First-principles data

Calculations on In<sub>6</sub>AlP<sub>7</sub> (space group I-4m2) with MACE-MPA-0 (machine-learned potential) yield a bulk modulus K of 72 GPa.

With SevenNet-l3i5 (machine-learned potential), we obtain for NbMoRu3Co3 (space group Pm) a bulk modulus K of 243 GPa.

With PBEsol, we obtain for zinc blende ZnSe a bulk modulus K of 65 GPa. In experiments on it, the bulk modulus is 61.8 GPa.

With PBEsol, we obtain for Na<sub>3</sub>AsS<sub>4</sub> (space group I-43m) a bulk modulus K of 27 GPa.

With PBE, we obtain for MoNiSi (space group F-43m) a bulk modulus K of 178 GPa.

Calculations on SnGe2SiO8 (space group C2) with PET-OMat-S (machine-learned potential) yield a bulk modulus K of 15 GPa.

Calculations on Au<sub>2</sub>In (space group I4/mmm) with MACE-MPA-0 (machine-learned potential) yield a bulk modulus K of 92 GPa.

Calculations on Al<sub>3</sub>P<sub>2</sub>As (space group P3m1) with r²SCAN yield a bulk modulus K of 85 GPa.

Calculations on Li<sub>2</sub>LaBiS<sub>4</sub> (space group C2/m) with PET-MAD-S 1.6+D3(BJ) (machine-learned potential) yield a bulk modulus K of 46 GPa.

With MACE-MPA-0 (machine-learned potential), we obtain for CoPtAl<sub>2</sub> (space group P3m1) a bulk modulus K of 150 GPa.

With SevenNet-l3i5 (machine-learned potential), we obtain for Ni (space group Fm-3m) a bulk modulus K of 217 GPa. In the lab, Ni (Fm-3m) shows a bulk modulus of 177.3 GPa (fcc).

With PET-OMat-S (machine-learned potential), we obtain for Ag<sub>2</sub>AuSn (space group Pmmn) a bulk modulus K of 77 GPa.

Calculations on ordered Mg<sub>0.2</sub>Cd<sub>0.4</sub>Zn<sub>0.4</sub>S (space group R3m) with MACE-MPA-0 (machine-learned potential) yield a bulk modulus K of 57 GPa.

Calculations on B<sub>2</sub>PN (space group P-4m2) with MACE-MPA-0 (machine-learned potential) (remark: doubtful: it relaxed to a cell whose proportions differ from the given one's by over 8%) yield a bulk modulus K of 167 GPa.

With PET-OMat-S+D3(BJ) (machine-learned potential), we obtain for ordered WSe<sub>1.75</sub>Te<sub>0.25</sub> (space group Cm) a bulk modulus K of 54 GPa.

With SevenNet-0 (machine-learned potential), we obtain for HfGeSi<sub>2</sub>O<sub>8</sub> (space group Immm) a bulk modulus K of 254 GPa.

With PET-OMAD-S (machine-learned potential), we obtain for GePt<sub>3</sub>S<sub>4</sub> (space group Pmmm) a bulk modulus K of 85 GPa.

With PET-OMat-S (machine-learned potential), we obtain for La5Sn3 (space group P63/mcm) a bulk modulus K of 42 GPa.

Calculations on Mg<sub>4</sub>TiSnO<sub>8</sub> (space group F-43m) with PBEsol yield a bulk modulus K of 156 GPa.

With PET-OMat-S (machine-learned potential), we obtain for SrCuGaP<sub>2</sub> (space group I-4m2) a bulk modulus K of 61 GPa.

Calculations on ThSbSe (space group P4/nmm) (on the lattice of ThSbTe) with SevenNet-0 (machine-learned potential) yield a bulk modulus K of 49 GPa.

With PBEsol+D3(BJ), we obtain for Rb<sub>2</sub>PbCl<sub>6</sub> (space group Fm-3m) a bulk modulus K of 19 GPa.

With PBEsol, we obtain for wurtzite ZnS (space group P63mc) (started as wurtzite) a bulk modulus K of 98 GPa. In experiments on ZnS (P63mc), the bulk modulus is 76 GPa (single crystal).

Calculations on BaPtCd (space group P-6m2) with PBEsol yield a bulk modulus K of 52 GPa.